Computed values

According to PET-OMATPES, in a cluster expansion on structures that the potential relaxed and DFT didn't, D1a MoNi₄ has an order–disorder transition temperature from an MLIP-based cluster expansion of 1690 K, a temperature for complete loss of chemical long-range order from an MLIP cluster expansion (CE) of 1720 K, a proportion of antisites at 1000 K predicted by a cluster expansion of machine learning interatomic potential energies of 0.1 % and an ordering energy from an MLIP-based cluster expansion of 100 meV/atom. According to r²SCAN, La₁₆Ni₈O₃₃ in I4̄, no. 82 has a magnetic moment of 0.00 Bohr magnetons per atom. At the r²SCAN level, the (0001) facet of O₃Sn₂ in R3̄, no. 148 shows a valence band maximum below the vacuum level of 5.68 eV. According to r2SCAN+rVV10, Cl₂Sr₂Te in P3̄m1, no. 164 has a magnetic moment of 0.00 Bohr magnetons per atom. At the r2SCAN, harmonic level, B2 AuCd in Pm3̄m, no. 221 shows a max. phonon frequency at q = 0 (r2SCAN, without NAC) of 113 cm⁻¹, a r2SCAN most negative phonon frequency (0 if no imaginary modes) of -23 cm⁻¹, a frequency of the lowest-lying optic mode at the Brillouin-zone centre (r²SCAN, imaginary taken as negative) of 113 cm⁻¹, a highest phonon frequency calculated with r2SCAN of 143 cm⁻¹ and a lowest r2SCAN phonon frequency at zone-boundary points q = G/2 (negative if imaginary) of -23 cm⁻¹. At the r2SCAN+rVV10 level, ZnWO4 in P2/c shows a bulk modulus of 169 GPa. As measured, it has a bulk modulus of 145 GPa (wolframite). At the r2SCAN+U level, Li4Ni3Sn3Sb2O16 in Cm shows a magnetic moment of 0.00 Bohr magnetons per atom. According to r2SCAN+rVV10, AlCu₂GaTe₄ in I4̄, no. 82 has a maximum M_2 (longitudinal acoustic mode) of 56.10 10⁻¹⁵ s³/kg, a highest value of the Brillouin figure n⁷p²/(ρv) of 167 10⁻⁹ m² s/kg, a mean refractive index change per unit pressure of -13.78 10⁻³ per GPa and a largest stress-optical coefficient of 42.68 per TPa. According to r2SCAN+rVV10, RbSn₂Tl₂ in I4/mmm, no. 139 has a magnetic moment of 0.00 Bohr magnetons per atom. According to r²SCAN, the (0001) facet of GaMn₆Sn₅Zr in P6̄m2, no. 187 has a surface energy per unit area of 0.76 J/m2. At the r²SCAN level, Al2Si2O7 in C2/m shows a theoretical VBM–CBM gap of 6.22 eV. At the HSE06 level, CaHf(AsO4)2 in C2/m shows a theoretical minimum direct band gap of 5.49 eV. According to evGW0, SrGa2P2 in R-3m has a theoretical VBM–CBM gap of 0.77 eV. According to r²SCAN, As₂W in C2/m, no. 12 has a crystallographic density D_x of 10.86 g/cm³, an E_compound − E_competing phases of 17 meV/atom, a cohesive energy (E_coh) of 4.63 eV atom⁻¹ and a Fermi-level density of states of 0.35 per eV per atom. At the r2SCAN+rVV10 level, Sr5In2Bi6 in Pbam shows a crystallographic density D_x of 6.92 g/cm³, an E_compound − E_competing phases of -18 meV/atom, a cohesive energy (E_coh) of 3.18 eV atom⁻¹ and a Fermi-level density of states of 0.16 per eV per atom. At the r²SCAN level, the (30-32) surface of TmIrSn in P-62m shows a surface energy per unit area of 1.35 J/m2. According to r²SCAN, W3Mn2 in P4/mmm has a magnetic moment of 0.58 Bohr magnetons per atom. At the r²SCAN level, the (210) facet of CsCl-type HfOs shows a surface energy per unit area of 3.10 J/m2. According to r2SCAN with independent particles and HSE06's gap, at 589 nm, CuLaOTe in P4/nmm, no. 129 has a birefringence at 589 nm (if below the direct band gap) of 0.137 and a n at 589 nm (for ħω < direct E_g) of 3.00. At the r²SCAN level, CuInSSe in I2₁2₁2₁, no. 24 shows a theoretical VBM–CBM gap of 0.19 eV. When CuInSSe (I-42d) is measured, the band gap is 1.25 eV (powder, diffuse reflectance). According to r2SCAN+rVV10, NaPb4S5 in Immm has a magnetic moment of 0.00 Bohr magnetons per atom. At the r2SCANh level, CaGeO₃ in I4₁/a, no. 88 shows an ion-clamped dielectric constant of 3.29, a wavenumber of the lowest optical phonon at the Γ point of 96 cm⁻¹ and a highest zone-centre vibrational frequency including the LO shift of 838 cm⁻¹. At the r²SCAN level, the (102) facet of Bi₂CaZn in P4/nmm, no. 129 shows a vacuum work function of 3.73 eV. At the r2SCAN+U, with HSE06's ε∞ level, FeLaO₆SnSr in P2₁, no. 4 shows an ε(0) of 23.2. According to r²SCAN, Al₃FeHf₂ in R3̄m, no. 166 has a ΔE_f of -0.46 eV atom⁻¹. According to HSE06, Ag2CdGeTe3Se in Cm has an n-type Fermi surface complexity factor N_v*K* from HSE06 of 0.8, a HSE06 conduction-band effective mass in the light-mass direction of 0.10 m_e, a m_e* (HSE06, heaviest direction) of 0.11 m_e, a smallest HSE06-calculated vertical energy difference between the electron band and the next band near the CB edge of 1.62 eV, an assured electron complexity factor (HSE06) of 0.8 and an assured conduction-band density of states effective mass at the HSE06 level of 0.09 m_e. At the HSE06 level, Mg₃SSe₂ in Cc, no. 9 shows a theoretical VBM–CBM gap of 3.80 eV. At the r2SCAN+D4 level, the (201) surface of alpha-GeSe in Pnma shows a surface energy per unit area of 0.31 J/m2. At the r²SCAN level, B₄CrGd in Pbam, no. 55 shows a ΔE_f of -0.65 eV atom⁻¹. At the LDA level, Bi₄S₂Se in R3̄m, no. 166 shows a bulk modulus of 50 GPa. At the Boltzmann equation in r2SCAN, with Sr's mass set to 20 level, rock-salt PoSr (temperature: 300, mass of: Sr, mass: 20.0) shows a Tr(κ_ph)/3 at T = 300 K from the phonon Boltzmann equation at the r2SCAN level, with one atomic species assigned a different mass of 8.24 W/mK, a largest eigenvalue of κ_lat (r2SCAN, phonon BTE, T = 300 K, one element's mass altered) of 8.24 W/mK, a smallest principal component of the lattice thermal conductivity tensor at 300 K from the Boltzmann transport equation with r²SCAN and a modified mass for one element of 8.24 W/mK, a lattice thermal conductivity anisotropy κ_max/κ_min at 300 K with one element's mass changed (BTE, r2SCAN) of 1.00, an orientationally averaged lattice thermal conductivity κ_l at 300 K with monoisotopic elements and mass substitution on one species (Peierls–Boltzmann equation, r2SCAN) of 8.25 W/mK and an average frequency-normalised phonon broadening at 300 K from Boltzmann transport in r2SCAN with a modified mass for one element of 3.54 %. According to r2SCAN, from the optical spectrum, Hf₄N₂Si in Cmcm, no. 63 has a plasma frequency ω_p of the free electrons of 2.89 eV.